Calculated properties

Crystal & Symmetry & Method & Remark & Result & experiment \\
\hline
Dy$_{2}$MnSbO$_{7}$ & Imma, #74 & r2SCAN+U & 4f levels left out & calculated minimum direct band gap 0.77 eV; calculated band gap with SOC 0.65 eV & - \\
weberite-type Na$_{2}$Te$_{2}$O$_{7}$ & - & HSE06 & - & calculated minimum direct band gap 2.77 eV & - \\
HgAl$_{2}$S$_{2}$ & R$\bar{3}$m, #166 & HSE06 & - & calculated minimum direct band gap 1.35 eV; calculated band gap with SOC 1.07 eV & - \\
Gd$_{3}$BiO$_{4}$Br$_{4}$ & Amm2, #38 & HSE06 & - & calculated minimum direct band gap 4.86 eV; calculated band gap with SOC 4.36 eV & - \\
CaAl4O7 & C2/c & HSE06 & - & calculated minimum direct band gap 5.82 eV; calculated density 2.89 g/cc; formation energy ΔE$_{cp}$ relative to the most competing phases -13 meV atom⁻¹ & density 2.91 g/cm³ (printed as relative density) \\
scheelite-type CaMoO$_{4}$ & - & HSE06 & - & calculated minimum direct band gap 4.87 eV; calculated band gap with SOC 4.87 eV & band gap 4.5 eV (tetragonal scheelite, single crystal, optical absorption) \\
RbTbO$_{2}$ & R$\bar{3}$m, #166 & HSE06 & 4f levels left out & calculated minimum direct band gap 5.21 eV & - \\
ScSiTe3 & P-31m & HSE06 & - & calculated minimum direct band gap 1.67 eV; calculated band gap with SOC 0.97 eV & - \\